tetragonal Sr2GaSbO6 (space group No. 127), neutral point defect Vac_Sr, supercell of 40 atoms
functional: PBEsol
remark: doubtful: the moment doesn't fit the electron count, so bands are partly filled on this k-mesh
net spin moment of the cell: 1.14 μB
largest spin moment on one atom: 0.115 μB

GaAl3N4 (space group Pm), O substituting for N (site 1 of 4), 1 in 16
functional: PBE
lattice constant a: 5.101 Å
lattice constant b: 3.145 Å
lattice constant c: 5.500 Å
mean distance from the doped site to its 4 nearest neighbours: 2.025 Å
change in volume per atom: 1.054 %

cubic hafnium(110) surface (space group No. 225), film 9.4 angstroms in thickness
functional: PBEsol
calculated band gap: 0.00 eV
measured: bulk Hf (hcp, P63/mmc): band gap = 0 eV (a metal, no gap)

trigonal InGaAlAs3(11-20) surface (space group No. 156), film 8.3 angstroms in thickness
functional: HSE06
calculated smallest direct gap: 1.849 eV

monoclinic SnGeSi10 (space group No. 6)
functional: r2SCAN
hole mass (harmonic mean over directions): 0.255 m_e
highest zone-centre vibration of the computed cell: 506.1 cm⁻¹
energy of mixing from GeSi5 and SnSi5 in the P21/m structure: 5.224 meV/atom

orthorhombic Fe2CoNi(110) surface (space group No. 47), film 6.2 angstroms in thickness
functional: PBE
mean distance to the nearest neighbour: 2.414 Å
distance between the film's outermost nuclei: 4.217 Å
shortest distance between two atoms: 2.353 Å

orthorhombic FeTeS (space group No. 31)
functional: PBE
calculated smallest direct gap: 0.516 eV

beta-Si3N4 (space group P63/m), Sb substituting for Si, 1 in 12
functional: RPBE
remark: doubtful
net spin moment of the cell: 0.500 μB
largest spin moment on one atom: 0.073 μB

monoclinic PdPt3Ge4 (space group No. 6)
functional: SevenNet-0 (machine-learned potential)
volume: 16.8 Å³ per atom

rhombohedral ZnGeBr6 (space group No. 146), 2D sheet, layer number N = 1
functional: HSE06@PBE
ionization potential: 7.75 eV

1T-platinum diselenide (space group No. 164), 2D sheet, 2 layers thick
functional: PBE
calculated smallest direct gap: 0.830 eV

rock-salt rubidium bromide(001) surface (space group No. 225), film 17.0 angstroms in thickness
functional: HSE06
calculated band gap: 5.35 eV
measured: bulk RbBr (Fm-3m): optical gap = 6.6 eV (lowest absorption peak)

ZnTe (space group F-43m), (110) surface, 12.9 Å film
functional: PET-OMat-S (machine-learned potential)
surface energy: 0.24 J/m²
measured: surface energy = 0.56 J/m² ((110) face, fracture energy, fracture experiments)

rhombohedral antimony trisulfide (space group No. 166), 2D sheet, layer number N = 1
functional: optB88-vdW
ionization potential: 6.08 eV

BaZrGe2 (space group Pmn21), (100) surface, 3.9 Å film
functional: LDA
remark: doubtful: the gap is so narrow that the bands may be crossed or inverted
calculated smallest direct gap: 0.166 eV

trigonal ordered SnS0.25Se1.75 (space group No. 156), point defect As_Se (site 5 of 7), substitution level 1/21
functional: LDA
calculated gap between filled and empty levels: 0.000 eV